## Sc6S2Se2Te5 (#12), at 0.5 GPa
HSE06+D3 results
volume: 26.9 Å³/atom

## Na2SnMoN4 (I-4)
DFT-LDA results
volume: 14.9 Å³/atom

## Al5NPAs3 (R3m)
GFN1-xTB (tight binding) results
volume: 19.7 Å³/atom

## C10H12O8 (P-1), at 4 GPa
HSE06+D3 results
volume: 8.1 Å³/atom
measured: C10H12O8 (P-1) at ambient pressure: volume = 9.75 Å³/atom (110 K, diffraction)

## BiLaMg2O6 (#146)
hybrid DFT (HSE06) results
volume: 12.6 Å³/atom

## TiTe2 (titanium ditelluride) (#64)
rev-vdW-DF2 results
volume: 27.4 Å³/atom
measured: TiTe2 (P-3m1): volume = 26.76 Å³/atom (diffraction)

## Cu3ZrS4 (#215), biaxially strained by -1% in the (001) plane
PET-MAD-S 1.6 (machine-learned potential) results
volume: 21.0 Å³/atom

## NbTi2CrN4 (#160)
DFT (PBEsol) results
volume: 9.4 Å³/atom

## famatinite Cu3SbS4 (#121), +0.5% [001] uniaxial strain
PET-OMAD-S (machine-learned potential) results
volume: 19.0 Å³/atom
measured: unstrained Cu3SbS4 (I-42m): volume = 19.55 Å³/atom (diffraction)

## Pd2Ru3Ta3 (#47), biaxially strained by -1.5% in the (100) plane
DFT (PBEsol) results
volume: 14.8 Å³/atom

## Lu2Pt (Pnma)
DFT (r2SCAN) results
volume: 23.2 Å³/atom

## HfZn2SiO6 (#146)
SevenNet-0 (machine-learned potential) results
volume: 10.3 Å³/atom

## Ga2B3As3Sb2 (#44)
DFT (PBEsol) results
volume: 18.8 Å³/atom

## R-niobium(V) oxide (#12), biaxially strained by -1.5% in the (100) plane
DFT (r2SCAN) results
volume: 13.8 Å³/atom
measured: unstrained Nb2O5 (C2/m): volume = 14.64 Å³/atom (diffraction)

## Ni2PdSn2 (P3m1), +1.5% biaxial strain in the (0001) plane
DFT (PBEsol) results
volume: 16.4 Å³/atom

## BaLuAgS3 (Cmcm), +0.5% biaxial strain in the (001) plane
DFT (PBEsol) results
volume: 22.9 Å³/atom

## Sc2Y2O (#123)
rev-vdW-DF2 results
volume: 21.2 Å³/atom

## α-MoB2 (P6/mmm)
r²SCAN-L results
volume: 8.8 Å³/atom
measured: volume = 8.14 Å³/atom (diffraction)

## Mg3WN4 (C2/m), +1% biaxial strain in the (001) plane
DFT (r2SCAN) results
volume: 12.2 Å³/atom

## Co4RuW (#216)
DFT (r2SCAN) results
remark: doubtful
volume: 12.0 Å³/atom

## tetragonal CaTiO3 (I4/mcm), -4.5% biaxial strain in the (001) plane
DFT (r2SCAN) results
volume: 10.6 Å³/atom
measured: unstrained CaTiO3 (I4/mcm): volume = 11.76 Å³/atom (298 K, diffraction)

## W5Ta2 (#12), biaxially strained by +2% in the (001) plane
EAM (force field) results
volume: 16.8 Å³/atom

## SnY2 (#129)
rMS-RPBEl results
volume: 29.4 Å³/atom

## Ba2SrInO (P4/mmm)
HSEsol results
volume: 30.6 Å³/atom

## CoCuAl2 (P4/mmm)
DFT (r2SCAN) results
volume: 12.1 Å³/atom

## Pb3Fe2Mn (#65)
PET-OMat-S (machine-learned potential) results
volume: 20.2 Å³/atom

## C4H16Cl6N2Pt (Immm)
PET-MAD-S 1.6+D3(BJ) (machine-learned potential) results
volume: 13.1 Å³/atom

## ScB2YN4 (#25)
DFT (r2SCAN) results
volume: 10.4 Å³/atom

## Li4CrFe3O8 (P2/m)
CHGNet 0.3.0 (machine-learned potential) results
volume: 9.4 Å³/atom

## ScY2LaP4 (#74), biaxially strained by -2.25% in the (001) plane
DFT (r2SCAN) results
volume: 22.6 Å³/atom

## PdReO4 (#14)
DFT (PBEsol) results
volume: 10.9 Å³/atom

## Rh5Lu2B4 (#69)
SOGGA11 results
volume: 13.5 Å³/atom